Calculated properties

Compound & Symmetry & System & Functional & Remark & Result & observed \\
\hline
BaSc2HfO6 & R32 & - & PBEsol & - & hole effective mass (harmonic mean over directions) 0.900 m_e & - \\
PbZrO3 & Pm-3m & at 5 GPa & BLYP & - & bulk modulus 168 GPa & PbZrO3 (Pbam) at ambient pressure: bulk modulus = 102 GPa \\
NaFeF3 & Cmcm & no spin & PBEsol & doubtful & theoretical energy band gap 0.33 eV & - \\
MgAuP & Pnma, orthorhombic & - & MACE-MPA-0 (machine-learned potential) & - & ΔE_f -0.30 eV per atom & - \\
Lu₂GaAlO₆ & Cm, monoclinic & - & PBEsol & - & calculated density 7.840 g/cm^3; average nearest-neighbour interatomic distance 1.922 Å; unit-cell parameter a 12.04 Å; b 3.223 Å; length of lattice vector c 5.934 Å; ∠(a, c) of the conventional cell 93.89 deg & - \\
Co₃Au & Pm3̄m, cubic & - & AM05 & - & bulk modulus 199 GPa & - \\
ordered Cd₀.₅Zn₀.₅S & P6₃mc, hexagonal & +2% (101̄0) biaxial strain & PBEsol & - & lowest zone-center optical phonon frequency (negative if imaginary) 36.43 1/cm & - \\
B3Al5N8 & Pm & - & PBEsol & - & hole effective mass (harmonic mean over directions) 0.925 m_e; G_H 133.3 GPa; polycrystalline Young's modulus (Hill) 337.3 GPa; ν (Hill average) 0.265; empirically predicted hardness H_V 20.13 GPa & - \\
MnCo & Pm3̄m, cubic & - & PET-OMat-S (machine-learned potential) & - & cell volume per atom 11.6 Å³/atom & - \\
RuMn₃O₈ & Pm, monoclinic & - & PBE & not the ground state; doubtful & average DOS within approximately ±0.4 eV of the Fermi level 0.235 states/eV per atom; spin polarization P close to the Fermi level 35.96 %; maximum local spin moment 2.782 μ_B & - \\
WO3 & Pm-3m & - & PBEsol & - & theoretical energy band gap 0.55 eV & WO3 (P21/c): band gap = 2.6 eV (bulk) \\
InSb & Pmmn & - & PET-OMAD-S (machine-learned potential) & - & cell volume per atom 26.6 Å³/atom & InSb (F-43m): volume = 33.98 Å³/atom (diffraction) \\
TiTaNbN3 & C2/c & - & LDA & - & ΔE_f -1.90 eV per atom & - \\
YScIn2N4 & Pmm2 & - & PBE & - & bulk modulus 164 GPa & - \\
fluorite-type silica & Fm3̄m, cubic & - & PBE & - & theoretical E_g (direct) 2.010 eV & SiO2 (P42/mnm): optical gap = 8.75 eV (single crystal, 290 K, optical absorption threshold) \\
YInGa₂Al₂Sb₆ & Cm, monoclinic & - & PBEsol & - & cell volume per atom 31.6 Å³/atom & - \\
BiSbSeTe₂ & R3m, rhombohedral & - & PET-OMAD-S+D3(BJ) (machine-learned potential) & - & cell volume per atom 28.9 Å³/atom & - \\
ordered Sn₀.₂₅Si₀.₇₅O₂ & C2, monoclinic & - & RPBE & - & theoretical E_g (direct) 3.700 eV & - \\
In₂GaAlS₆ & P6̄m2, hexagonal & under 2 GPa pressure & PBEsol & - & cell volume per atom 20.2 Å³/atom & - \\
glaserite-type K₃NaSe₂O₈ & P3̄m1, trigonal & uniaxial [11̄00] strain of +1.5% & LDA & - & CBM effective mass 0.54 m_e & - \\
ZrW2MoN4 & P3m1 & +3% uniaxial strain along [11-20] & r2SCAN & - & cell volume per atom 10.7 Å³/atom & - \\
W₂MoSi₆ & C222, orthorhombic & uniaxial strain ∥ [100]: +4.5%, transverse dimensions constant & PBE & - & theoretical energy band gap 0.00 eV & - \\
cesium hexafluoronickelate(IV) (Cs₂NiF₆) & Fm3̄m, cubic & - & PBEsol & - & ΔE_f -2.24 eV per atom & - \\
WVCN & P2/m, monoclinic & - & PET-OMat-S (machine-learned potential) & - & G_H 171.0 GPa; polycrystalline Young's modulus (Hill) 438.9 GPa; ν (Hill average) 0.283; longitudinal acoustic velocity (polycrystalline average) 7.082 km/s; v_t (polycrystal) 3.893 km/s; θ_D^el 607.9 K & - \\
MoC & P3m1 & - & r2SCAN & - & ΔE_f 0.13 eV per atom & MoC (phase not stated): formation enthalpy = -28.5 kJ/mol (298.15 K) \\
ordered TlCl₀.₅I₀.₅ & Amm2, orthorhombic & -2.4% equibiaxial strain in (001), other strain components zero & HSE06@PBE & - & theoretical energy band gap 2.03 eV & - \\
W2MoReS8 & P-6m2 & +2% biaxial strain in the (0001) plane & PBE+D3(BJ) & - & relative change in the (0001) interplanar spacing -0.856 % & - \\
ordered W₀.₂₅Mo₀.₇₅ & P2/m, monoclinic & - & PET-OMat-S (machine-learned potential) & - & cell volume per atom 15.9 Å³/atom & - \\
HfWC & P3m1, trigonal & - & PET-OMAD-S (machine-learned potential) & - & bulk modulus 222 GPa & - \\
NaMgBO3 & C2/c & - & r²SCAN+D3(BJ)-ATM & - & theoretical energy band gap 4.69 eV & - \\
ordered Si₀.₅Ge₀.₅ & Pmm2, orthorhombic & +3% (001) biaxial strain & Tersoff (force field) & - & strain energy 17.06 meV per atom; mean biaxial stress (tension positive) 4.142 GPa & - \\
W2Mo2BP & P21 & +1.5% uniaxial strain along [100] & PBEsol & - & average DOS within approximately ±0.4 eV of the Fermi level 0.551 states/eV per atom; strain energy 3.377 meV per atom; stress along the uniaxial loading direction (positive for tension) 5.226 GPa & - \\